First-principles data

## HfMoN2 [P-6m2]
PET-OMat-S (machine-learned potential) results
remark: without LO-TO splitting
highest optical phonon frequency at Γ: 565 cm⁻¹

## AlTaCSi [R3m]
PET-OMat-S (machine-learned potential) results
remark: without LO-TO splitting
highest optical phonon frequency at Γ: 639 cm⁻¹

## AuAlBr4 [Cmmm]
PBE+D3(BJ) results
remark: without LO-TO splitting
highest optical phonon frequency at Γ: 319 cm⁻¹

## V2MoRu [Fm-3m], under 4.5 GPa
WC results
remark: without LO-TO splitting
highest optical phonon frequency at Γ: 265 cm⁻¹

## titanium dioxide [P4_2/nmc], under 2 GPa
GGA-PBE results
remark: without LO-TO splitting
highest optical phonon frequency at Γ: 649 cm⁻¹
measured: TiO2 (rutile, P42/mnm) at ambient pressure: highest zone-centre phonon 826 cm⁻¹ (Raman-active B2g mode)

## zinc-blende gallium arsenide
r²SCAN results
remark: without LO-TO splitting
highest optical phonon frequency at Γ: 265 cm⁻¹
measured: highest zone-centre phonon 267.5 cm⁻¹ (zone-centre TO phonon)

## strontium subnitride [R-3m], uniaxial strain ∥ [0001]: +2.4%
r²SCAN results
remark: without LO-TO splitting
highest optical phonon frequency at Γ: 366 cm⁻¹

## Pb3HfTi2O9 [Pmm2]
SevenNet-l3i5 (machine-learned potential) results
remark: without LO-TO splitting
highest optical phonon frequency at Γ: 704 cm⁻¹

## Cu2V4O11 [C2/m]
SevenNet-0+D3(BJ) (machine-learned potential) results
remark: without LO-TO splitting
highest optical phonon frequency at Γ: 952 cm⁻¹

## ScBAlN3 [P3m1]
GGA-PBEsol results
remark: without LO-TO splitting
highest optical phonon frequency at Γ: 1037 cm⁻¹

## cubic perovskite barium titanate, uniaxial strain ∥ [110]: +0.5%
PET-MAD-S 1.6 (machine-learned potential) results
remark: without LO-TO splitting
highest optical phonon frequency at Γ: 459 cm⁻¹
measured: unstrained BaTiO3 (P4mm): highest zone-centre phonon 515 cm⁻¹ (single crystal, Raman)

## cubic Laves phase Au2Pb
DFT-LDA results
remark: without LO-TO splitting
highest optical phonon frequency at Γ: 209 cm⁻¹

## LiCdPO4 [I-4], +1.6% biaxial strain in the (110) plane, other dimensions held
GGA-PBE results
remark: without LO-TO splitting
highest optical phonon frequency at Γ: 954 cm⁻¹

## cubic CaTiO3 [Pm-3m]
SevenNet-l3i5 (machine-learned potential) results
remark: without LO-TO splitting
highest optical phonon frequency at Γ: 554 cm⁻¹

## RbSn2As3O12 [R-3]
MACE-MPA-0 (machine-learned potential) results
remark: without LO-TO splitting
highest optical phonon frequency at Γ: 915 cm⁻¹

## HfGeSiO6 [P2]
SevenNet-l3i5 (machine-learned potential) results
remark: without LO-TO splitting
highest optical phonon frequency at Γ: 1055 cm⁻¹

## SnSi4C5 [P3m1], +0.5% biaxial strain in the (11-20) plane
GFN1-xTB (tight binding) results
remark: without LO-TO splitting
highest optical phonon frequency at Γ: 852 cm⁻¹

## BaAlGa [P-6m2]
PET-MAD-S 1.6 (machine-learned potential) results
remark: without LO-TO splitting
highest optical phonon frequency at Γ: 263 cm⁻¹

## La2CH [R-3m]
SevenNet-l3i5 (machine-learned potential) results
remark: without LO-TO splitting
highest optical phonon frequency at Γ: 486 cm⁻¹

## hcp Hf [P63/mmc], +1.5% biaxial strain in the (10-10) plane, other dimensions held
PET-OMAD-S (machine-learned potential) results
remark: without LO-TO splitting
highest optical phonon frequency at Γ: 102 cm⁻¹

## rock-salt indium arsenide [Fm-3m], -0.8% equibiaxial strain in (111)
DFT-LDA results
remark: without LO-TO splitting
highest optical phonon frequency at Γ: 132 cm⁻¹
measured: unstrained InAs (F-43m): highest zone-centre phonon 214.8 cm⁻¹

## Ta4WTiC6 [P3m1]
PET-OMAD-S (machine-learned potential) results
remark: without LO-TO splitting
highest optical phonon frequency at Γ: 709 cm⁻¹

## Mn2OSe [R-3m]
PET-OMat-S (machine-learned potential) results
remark: without LO-TO splitting
highest optical phonon frequency at Γ: 288 cm⁻¹

## SnSi2Ge3 [I-4m2], +3% equibiaxial strain in (001)
r²SCAN results
remark: without LO-TO splitting
highest optical phonon frequency at Γ: 375 cm⁻¹

## ZrPI, two-dimensional structure, in-plane strain: +2%, biaxial
PET-MAD-S 1.6 (machine-learned potential) results
remark: without LO-TO splitting
highest optical phonon frequency at Γ: 294 cm⁻¹

## TiWCN [Cm]
PET-MAD-S 1.6 (machine-learned potential) results
remark: without LO-TO splitting
highest optical phonon frequency at Γ: 693 cm⁻¹

## In3GaAs4 [Cm]
PET-OMat-S (machine-learned potential) results
remark: without LO-TO splitting
highest optical phonon frequency at Γ: 229 cm⁻¹

## Ag2FBr [Amm2]
PET-MAD-S 1.6 (machine-learned potential) results
remark: without LO-TO splitting
highest optical phonon frequency at Γ: 181 cm⁻¹

## Ca2SnTiO6 [Pmm2]
GGA-PBE results
remark: without LO-TO splitting
highest optical phonon frequency at Γ: 751 cm⁻¹

## LaTeCl [P4/nmm], -3.6% uniaxial strain along [110], other dimensions held
PET-OMat-S (machine-learned potential) results
remark: without LO-TO splitting
highest optical phonon frequency at Γ: 261 cm⁻¹

## Sn2Si3Ge5 [R3m]
SevenNet-l3i5 (machine-learned potential) results
remark: without LO-TO splitting
highest optical phonon frequency at Γ: 406 cm⁻¹

## InGa6YN8 [P-42m]
GFN1-xTB (tight binding) results
remark: without LO-TO splitting
highest optical phonon frequency at Γ: 544 cm⁻¹